Computed values

[vdW-DF-C09] Zr4RhGa (I422, tetragonal): density of states within about 0.2 eV of the Fermi energy = 0.879 states/eV per atom
[rev-vdW-DF2] SrPt3P (I4mm): formation energy from the elements = -0.80 eV per atom
[optPBE-vdW] Cu2TeBr6 (R-3, rhombohedral), [1-100] axis strained uniaxially by +1.2%: V/N = 30.1 Å³ per atom
[PET-OMat-S (machine-learned potential)] PdWP2 (P63/mmc, hexagonal): bulk modulus K = 166 GPa
[DFT-LDA] ordered Hf0.5Zr0.5O2 (Pmmn, orthorhombic), superlattice period 2 + 2: calculated VBM–CBM gap = 4.13 eV
[PET-OMat-S (machine-learned potential)] ZrTa3Ga2 (Fmm2, orthorhombic): formation energy from the elements = -0.25 eV per atom
[MACE-MPA-0+D3(BJ) (machine-learned potential)] magnesium metastannate (MgSnO3) (P21/m, monoclinic), (001) biaxial strain, ε = -3%: strain energy = 11.73 meV per atom, mean in-plane normal stress in the tension-positive convention = -4.666 GPa
[DFT-LDA] TiTaCu2 (Fm-3m, cubic): calculated VBM–CBM gap = 0.00 eV
[PET-MAD-S 1.6 (machine-learned potential)] V5Zn (Cmmm): bulk modulus K = 147 GPa
[SevenNet-0 (machine-learned potential)] Al2Se5 (I4/m, tetragonal): modulus of rigidity (Hill average) = 13.53 GPa, VRH Young's modulus = 31.82 GPa, elastic constant C11 = 23.90 GPa, elastic constant C12 = 1.26 GPa, elastic constant C13 = 11.75 GPa, elastic constant C33 = 84.44 GPa
[HSE06 hybrid DFT] YNi2Si2 (I4/mmm, tetragonal): V/N = 14.8 Å³ per atom; vs experimental value: volume = 14.97 Å³/atom (diffraction)
[HSE06 hybrid DFT] Hf4SiP (I422, tetragonal): calculated VBM–CBM gap = 0.00 eV
[MACE-MPA-0 (machine-learned potential)] La4Ti4SiGeO18 (Cm, monoclinic): frequency of the highest optical mode at Γ in the computed cell = 990.7 cm-1
[r2SCAN meta-GGA] Ca3As2P (P-62m, hexagonal), [0001] axis strained uniaxially by +1.5%: lattice parameter along the a axis = 7.759 Å, unit-cell parameter c = 5.936 Å, volumetric mass density = 3.231 g cm⁻³, mean nearest-neighbour distance = 2.710 Å, minimum first-shell distance around As = 2.548 Å, first-shell As bond distance (max.) = 2.548 Å
[DFT (PBEsol)] YInO3 (Pnma), at 4.5 GPa: calculated minimum vertical band gap = 2.944 eV
[r2SCAN meta-GGA] HgZnTe2 (R3m): frequency of the lowest Γ-point optical mode (negative values denote imaginary frequencies) = 17.59 cm-1
[optB88-vdW] Y2ZnSb4 (P-4m2, tetragonal): formation energy from the elements = -0.66 eV per atom
[r2SCAN+rVV10] NaLiO (Cmmm) (remark: doubtful: the cell and its end members may not have kept one structure): excess enthalpy over a mechanical mixture of P42/mnm Li2O and P42/mnm Na2O = 33.74 meV per atom
[r2SCAN+rVV10] PdO2F2 (P-1, triclinic) (remark: doubtful): mh* (harmonic average over directions) = 3.603 m_0
[MACE-MPA-0 (machine-learned potential)] Ba2SrIn2 (P-3m1, trigonal) (remark: without LO-TO splitting): top zone-centre optical mode = 109 cm-1
[DFT (PBEsol)] CuPt-ordered GaAlAs2 (R3m), at 1 GPa: V/N = 22.5 Å³ per atom
[PET-OMAD-S (machine-learned potential)] ordered Sc0.875Al0.125N (P4/mmm, tetragonal) (remark: without LO-TO splitting): top zone-centre optical mode = 769 cm-1
[PET-OMat-S (machine-learned potential)] PbZnSSe (P3m1): formation energy from the elements = -0.59 eV per atom
[r2SCAN meta-GGA] pyrite-type GeN2 (Pa-3): bulk modulus K = 273 GPa; vs experimental value: bulk modulus = 284 GPa